With HSE06, we obtain for the (100) facet of BeCdSe2 (space group Pna2_1) (thickness t = 6.7 Å) a theoretical band gap of 3.01 eV. With SevenNet-l3i5 (machine-learned potential), we obtain for a neutral Cu interstitial in TiCuSb (space group I4/mmm) (30-atom cell, from the pure elements) an E_f of 1.03 eV. Calculations on TaIrGe (space group P-43m) with MACE-MPA-0 (machine-learned potential) yield a modulus of rigidity (Hill average) of 51.87 GPa, a modulus of elasticity (Hill average) of 141.1 GPa, an elastic modulus C11 of 233.5 GPa, an elastic modulus C12 of 135.0 GPa, an elastic modulus C44 of 53.67 GPa and a highest zone-center phonon frequency of the computed cell of 173.2 cm⁻¹. Calculations on the (010) facet of lithium aluminum selenide (space group Pna2_1) (thickness t = 8.3 Å) with PBEsol yield a theoretical band gap of 2.87 eV. As measured, bulk LiAlSe2 (Pna21) has a band gap of 3.6 eV (powder, optical band gap). Calculations on AlC3Zr4 (space group P6_3/mmc) with r²SCAN yield an electronic density of states near the Fermi level (within about 0.4 eV) of 0.235 states/eV per atom. With PET-OMat-S (machine-learned potential), we obtain for Cd5S2SeTe3Zn (space group Cm) a compression modulus of 42 GPa. Calculations on a two-dimensional crystal of Hf3Se8Ta (space group P2/m) (thickness 1 layer) with rev-vdW-DF2 yield a cleavage energy Ecl of 0.38 J/m^2. With HSE06, we obtain for Br4Cl2PdTl2 (space group I4/mmm) an atomic volume of 30.3 Å^3/atom.